{"formula": "Hf2Ti3VN6", "sg": "Cm", "xc": "PET-OMAD-S (machine-learned potential)", "shear modulus (Hill average) [GPa]": 149.8, "Young's modulus (Hill average) [GPa]": 375.6, "Poisson's ratio (Hill average)": 0.253, "longitudinal speed of sound in a polycrystal [km/s]": 7.168, "transverse speed of sound in a polycrystal [km/s]": 4.119, "elastic Debye temperature [K]": 633.0}
{"formula": "zinc-blende BN", "xc": "GFN1-xTB (tight binding)", "shear modulus (Hill average) [GPa]": 359.4, "Young's modulus (Hill average) [GPa]": 824.7, "energy relative to the P-6m2 structure [meV/atom]": -116.3, "Poisson's ratio (Hill average)": 0.147, "Vickers hardness (empirical estimate) [GPa]": 54.27, "observed": "shear modulus 409 GPa (cubic), Young's modulus 890 GPa (cubic, polycrystal, sintered single-phase compact), Poisson's ratio 0.12 (single crystal, dense-aggregate value from single-crystal elastic constants), Knoop hardness 4500 kgf/mm², or 44.13 GPa (cubic, 298 K)"}